Computed values

PBEsol predicts that TcRhGeAs [P21/m] has a cell volume per atom of 15 Å³/atom. r2SCAN predicts that TlBO3 [No. 167] has a net magnetization of 0.0 μB/atom. r²SCAN+rVV10 gives Ba3(BO3)P [No. 194] a G of 31 GPa and a Young's modulus of elasticity of 77 GPa. DD-r²SCANH with spin-orbit coupling gives Rb2Sn2O3 [I213] a calculated electronic band gap of 2.7 eV. HSE06+D3 predicts that WIBr2 [No. 38] has a calculated electronic band gap of 1.9 eV. r2SCAN gives CoNiGa2 [No. 225] a cell volume per atom of 12 Å³/atom. r2SCAN predicts that ScCoSi [No. 129] has a mass per unit volume of 4.85 g/cm3, an E_hull (compound itself excluded from the hull) of 38 meV per atom, a cohesion energy of 5.22 eV/atom and an electronic density of states at the Fermi level N(EF) of 0.53 per eV per atom. PBE predicts that RbAgSe [No. 194] has a net magnetization of 0.0 μB/atom. r²SCAN+U predicts that Sr2FeOsO6 [No. 83] has a cell volume per atom of 12 Å³/atom. r2SCAN gives CaCuP [No. 216] a net magnetization of 0.0 μB/atom. r2SCAN gives Na2AsF5 [No. 2] a mass per unit volume of 3.03 g/cm3 and a cohesion energy of 3.76 eV/atom. PET-MAD, anharmonic (SCPH), static frequency at 300 K, on a structure that the potential relaxed and DFT didn't predicts that KB2F7 [P21/c] (temperature: 300) has a static SCPH frequency of the lowest zone-center optical mode at 300 K using an MLIP of 27 cm-1. r2SCAN gives CaPb2OsO6 [No. 14] a cell volume per atom of 14 Å³/atom. PBE predicts that vacancy-ordered double perovskite K2PtBr6 [Fm-3m] has a cell volume per atom of 33 Å³/atom. In experiments on K2PtBr6 (Fm-3m), the volume is 30.80 Å³/atom (diffraction). DD-r²SCANH with spin-orbit coupling gives BaBe(BF4)F3 [No. 4] a bandgap difference (lowest direct − fundamental, DD-r2SCANH) of 0.12 eV. r2SCAN predicts that Y2Zn17 [No. 166] has a cell volume per atom of 15 Å³/atom. Measurements on it find a volume of 16.07 Å³/atom (diffraction). r2SCAN predicts that MoSiAs [P4/nmm] has a bulk modulus B0 of 168 GPa. r2SCAN predicts that NaLiCu2O4 [Cm] has a cell volume per atom of 11 Å³/atom. r²SCAN+U predicts that Mg2CoWO6 [No. 146] has a formation enthalpy of -2.4 eV/atom. r²SCAN+rVV10 gives Cs6Fe4O9 [No. 148] a net magnetization of 0.0 μB/atom. HSE06+D3 gives FrAlHBr3 [No. 19] a cell volume per atom of 32 Å³/atom. PBE predicts that RbVBr3 [No. 194] has a net magnetization of 0.0 μB/atom. LDA gives Li2HfO3 [No. 15] (compare: structure) a V_LDA of 9.47 Å³/atom and an E_f (LDA) of -3.080 eV/atom. Experimentally, it has a formation enthalpy of -1774 kJ/mol (monoclinic, 298 K). r2SCAN predicts that Na2CdSnS4 [No. 82] has a mass per unit volume of 3.15 g/cm3, an E_hull (compound itself excluded from the hull) of 27 meV per atom and a cohesion energy of 3.24 eV/atom.